Cu2Fe2WS5 in P-1, triclinic was studied in r2SCAN+rVV10, where its atomic volume equals 17.3 Å3/atom.
Sr2SnC3 in P-1, triclinic was studied in r2SCAN+rVV10, where its atomic volume equals 24.0 Å3/atom.
Experimentally, Ni5SnO4(BO3)2 (Pnma) has a volume of 9.66 Å³/atom (diffraction). Ni5SnO4(BO3)2 in Pnma, orthorhombic was studied in r2SCAN+U, where its atomic volume equals 9.7 Å3/atom.
As measured, SrO (Fm-3m) has a volume of 17.18 Å³/atom (diffraction). SrO in P63/mmc, hexagonal (spin-paired calculation) was studied in r²SCAN, where its atomic volume equals 20.3 Å3/atom.
TiFe2As in I4/mmm was studied in r²SCAN, where its atomic volume equals 12.2 Å3/atom.
Within r2SCAN+U, Li8Mn3Sn4O15 in Cm, monoclinic is found to have an atomic volume of 10.6 Å3/atom.
Within r2SCAN+U, NaCaCoF6 in P-31c, trigonal is found to have an atomic volume of 13.4 Å3/atom.
Within r²SCAN, ScMoN2 in P63/mmc, hexagonal is found to have an atomic volume of 10.5 Å3/atom.
Within r²SCAN, TlAuSe2 in P4/mbm, tetragonal is found to have an atomic volume of 27.8 Å3/atom.
Within r²SCAN, ZrTa2C2 in P-3m1, trigonal is found to have an atomic volume of 13.6 Å3/atom.
Y7Zn2H10 in I4/mmm, tetragonal was studied in r²SCAN, where its atomic volume equals 14.1 Å3/atom.
Sr3TaO5 in Cm, monoclinic was studied in r²SCAN, where its atomic volume equals 15.8 Å3/atom.
La3InO6 in Cmc21, orthorhombic was studied in r²SCAN, where its atomic volume equals 16.4 Å3/atom.
AgMnVSe4 in Imma was studied in r2SCAN+U, where its atomic volume equals 22.5 Å3/atom.
Within r²SCAN, Zn3InN3 in I41/amd, tetragonal is found to have an atomic volume of 12.8 Å3/atom.
Mo2PdCu in P4/nmm was studied in r²SCAN, where its atomic volume equals 14.5 Å3/atom.
Within r²SCAN, RuCu3Si3 in P63/mmc, hexagonal is found to have an atomic volume of 14.2 Å3/atom.
icosahedral boron arsenide (B6As) was studied in r²SCAN, where its atomic volume equals 9.2 Å3/atom.
Within r²SCAN, Cd2BeO3 in P-421m, tetragonal is found to have an atomic volume of 11.2 Å3/atom.
CoAlB in I4/mmm was studied in r²SCAN, where its atomic volume equals 10.4 Å3/atom.
Experimentally, Bi2Fe4O9 (Pbam) has a volume of 13.43 Å³/atom (diffraction). Within r2SCAN+U, Bi2Fe4O9 in Pbam, orthorhombic is found to have an atomic volume of 13.7 Å3/atom.
Within r2SCAN+rVV10, SbTe3 in C2 is found to have an atomic volume of 32.4 Å3/atom.
Within r²SCAN, V2CuSn in C2/m, monoclinic is found to have an atomic volume of 15.3 Å3/atom.
ZrSnGe in P21/m, monoclinic was studied in r²SCAN, where its atomic volume equals 24.1 Å3/atom.